Computed values

r²SCAN predicts that Ni5SiP [P63cm, hexagonal] has a theoretical density of 7.80 g/cm^3, an energy relative to competing phases of 35 meV atom⁻¹, an E_coh of 4.94 eV per atom and a DOS at the Fermi level of 0.58 per eV per atom.

the study of adsorption in HSE06+D4 (starting from r2SCAN's structures) predicts that a (102) slab of ZnSiAsP [I212121, orthorhombic] has a HSE06+D4 adsorption energy of oxygen of 0.09 eV, a HSE06+D4 adsorption energy of sulfur of -0.52 eV and a difference in adsorption energies ΔE_ads(O) − ΔE_ads(S) from D4-corrected HSE06 of 0.61 eV.

r2SCAN+rVV10 gives Ag2SiTeS2 [Imm2, orthorhombic] an E_form of -0.31 eV per atom.

r²SCAN predicts that Y4Ag3In [R-3m, rhombohedral] has a theoretical density of 6.70 g/cm^3, an energy relative to competing phases of 7 meV atom⁻¹, an E_coh of 3.85 eV per atom and a DOS at the Fermi level of 0.72 per eV per atom.

the study of a defect in HSE06 (with r2SCAN's lattice and size correction) gives interstitial H in monoclinic ZrO2 [P21/c] an acceptor transition level of the defect above the valence band maximum (HSE06) of 4.02 eV, a HSE06 energy separation between the deepest defect level and the nearest band edge of 1.23 eV, a depth of the hydrogen interstitial donor level below the conduction band edge, from HSE06 of 1.23 eV and a H⁺ interstitial formation energy at the valence band edge with respect to gas-phase H2 (HSE06 hybrid functional) of -2.03 eV.

HSE06 predicts that SrO3 [Aea2, orthorhombic] has a theoretical bandgap energy of 4.54 eV.

In the lab, Li2O2 (P63/mmc) shows a volume of 8.47 Å³/atom (diffraction). HSE06 gives hexagonal lithium peroxide a cell volume per atom of 8.0 Å3/atom.

r2SCAN+rVV10 gives BaLa2ZnO5 [I4/mcm] a rigidity modulus of 61 GPa and an elastic modulus of 158 GPa.

the study of a defect (r2SCAN+rVV10, against HSE06's band edges) predicts that Cu_i in Cd3Se2S [Cc, monoclinic] has a ΔH_f of the defect at E_F = E_VBM + E_g/2 in its most favorable growth limit of 0.65 eV and an energy to form the interstitial from its elemental reservoir at a mid-gap Fermi level of 0.65 eV.

HSE06 gives CuBe2GaS4 [I-42m, tetragonal] a theoretical smallest valence-to-conduction band separation at the same k-point of 3.61 eV, a bandgap calculated with spin–orbit coupling (SOC) of 3.39 eV, a theoretical density of 3.52 g/cm^3 and an energy relative to competing phases of 32 meV atom⁻¹.

the study of a defect (r2SCAN+rVV10, against HSE06's band edges) predicts that H_i in tetragonal LaBiOS2 has a ΔH_f of the defect at E_F = E_VBM + E_g/2 in its most favorable growth limit of -0.01 eV.

r²SCAN gives CaCuSb [P63/mmc, hexagonal] a K_0 of 58 GPa.

r²SCAN predicts that chromium gallium carbide [P63/mmc, hexagonal] has a cell volume per atom of 11.9 Å3/atom.

HSEsol gives Cs16Hg7ZnI8Br24 [Cm] an E_form of -1.37 eV per atom.

r2SCANh gives Ag11CuAl12Se12S12 [P1, triclinic] a total magnetic moment per atom of 0.00 μB per atom.

r²SCAN gives ZrMoGe [Pnma] a rigidity modulus of 97 GPa and an elastic modulus of 246 GPa.

r²SCAN predicts that YNiSi2 [Cmcm] has a total magnetic moment per atom of 0.00 μB per atom.

r2SCAN+rVV10 predicts that FeSn2(CN)6 [P-3, trigonal] has an E_form of 0.21 eV per atom.

r2SCAN+rVV10 gives La2Ni2In [P4/mbm] an E_form of -0.43 eV per atom.

r²SCAN predicts that Ba5(BO3)3Cl [C2221, orthorhombic] has a K_0 of 68 GPa.

HSE06 gives Ca4Al6CrO16 [I-4, tetragonal] a theoretical bandgap energy of 4.26 eV.

r2SCAN+rVV10 predicts that a (101) slab of CdC4HO4N3·2H2O [P21/c, monoclinic] has a surface energy σ of 0.35 J m⁻².

r²SCAN gives a (10-10) slab of LiY3Zn2 [P-3m1, trigonal] a work function Φ of 3.06 eV.

r²SCAN gives a (310) slab of Ta4NiAl [P4/mcc, tetragonal] (no spin) a work function Φ of 4.23 eV.

r²SCAN gives Fe4Al [I4/m, tetragonal] a cell volume per atom of 12.2 Å3/atom.

r²SCAN predicts that Ta2WSn [P42/mmc, tetragonal] has a rigidity modulus of 97 GPa and an elastic modulus of 254 GPa.

RPBE predicts that a (40-1) slab of Ni8Si2P [C2/m, monoclinic] (remark: on (40−1), next to Ni and Si) has a DFT-RPBE N2 dissociation barrier relative to the adsorbed molecule of 3.26 eV, an activation barrier E_a for dissociating gaseous N2 on the surface, calculated with the RPBE functional of 2.50 eV, a RPBE dissociative adsorption energy of N2 (adjacent fragments) of 0.61 eV and a RPBE transition-state energy for N2 dissociation of 2.497 eV.

r²SCAN predicts that a neutral Si vacancy in TiSiO4 [F-43m] has a vacancy-induced Δμ_tot of 0.00 Bohr magnetons.

r2SCAN+rVV10 predicts that a (120) slab of Cd4Se3S [Pmn21, orthorhombic] has a surface energy σ of 0.46 J m⁻².

GGA-PBEsol gives lautite (CuAsS) [Pnma, orthorhombic] a total magnetic moment per atom of 0.00 μB per atom.

HSE06 gives Li3LuO3 [R-3, rhombohedral] a theoretical smallest valence-to-conduction band separation at the same k-point of 6.29 eV, a bandgap calculated with spin–orbit coupling (SOC) of 6.26 eV, a theoretical density of 5.51 g/cm^3 and an energy relative to competing phases of 39 meV atom⁻¹.

r2SCAN+rVV10 gives InGa2As3 [Cc, monoclinic] a theoretical density of 5.46 g/cm^3, an energy relative to competing phases of 11 meV atom⁻¹ and an E_coh of 3.38 eV per atom.